We ran HSE on trigonal GaAlNP (112̄0) (P3m1, No. 156) (7.0 Å thick film) and found that its valence band maximum below the vacuum level is 5.85 eV.
We ran vdW-DF-cx on rhombohedral CuInSTe (112̄0) (R3m, No. 160) (8.4 Å thick film) and found that its valence band maximum below the vacuum level is 4.92 eV.
In experiments on Ge2SSe (alloy, Pnma), the ionisation energy is 5.6 eV (XPS). We ran LDA on a sheet of Ge2SSe (Pmc21) (4 layers) (remark: doubtful) and found that its valence band maximum below the vacuum level is 4.63 eV.
We ran HSE06@PBE on the (11-20) surface of rhombohedral BiAlO3 (R3c) (5.4 Å film) and found that its valence band maximum below the vacuum level is 6.14 eV.
We ran r²SCAN on a 2D sheet of rhombohedral LiAgReI₆ (lithium silver rhenium iodide) (R3, No. 146) (number of layers: 1) and found that its valence band maximum below the vacuum level is 5.95 eV.
We ran PBE+D3(BJ) on a 2D sheet of rhombohedral PbCdTe₂ (lead cadmium telluride) (R3m, No. 160) (number of layers: 1) (remark: doubtful) and found that its valence band maximum below the vacuum level is 5.31 eV.
We ran LDA on the (0001) surface of alpha-quartz GeO2 (P3121) (9.4 Å film) and found that its valence band maximum below the vacuum level is 8.40 eV.
When monoclinic Ge₅SSe₂Te₂ (010) (Cm, No. 8) (4.0 Å thick film) is calculated with GGA-PBEsol, the valence band maximum below the vacuum level is 5.04 eV.
When the (112̄0) surface plane of trigonal In₂AlSb₃ (indium aluminum antimonide) (P3m1, No. 156) (4.5 Å thick film) is calculated with r²SCAN, the valence band maximum below the vacuum level is 5.14 eV.
We ran LDA on the (100) surface plane of orthorhombic InI (indium iodide) (Cmcm, No. 63) (9.5 Å thick film) and found that its valence band maximum below the vacuum level is 5.55 eV.
When 4H-SiC (101̄0) (10.7 Å layer with hydrogen surface passivation) is calculated with WC, the valence band maximum below the vacuum level is 4.97 eV.
When the (100) surface plane of orthorhombic AgCuS (silver copper sulfide) (Cmcm, No. 63) (7.8 Å thick film) is calculated with revPBE+D3(BJ), the valence band maximum below the vacuum level is 5.35 eV.
When the (010) surface of RbTlTe (Pnma) (10.2 Å film) is calculated with HSE06@PBE, the valence band maximum below the vacuum level is 4.13 eV.
We ran GGA-PBE on orthorhombic In₂AlAs₂Sb (010) (Imm2, No. 44) (8.7 Å thick film) and found that its valence band maximum below the vacuum level is 4.67 eV.
When the (010) surface plane of orthorhombic Y₂O₃ (yttrium oxide) (Pccn, No. 56) (12.1 Å thick film) is calculated with GGA-PBE, the valence band maximum below the vacuum level is 4.14 eV.
When rhombohedral In₅P₂As₃ (112̄0) (R3m, No. 160) (8.6 Å thick film) is calculated with GGA-PBE, the valence band maximum below the vacuum level is 5.03 eV.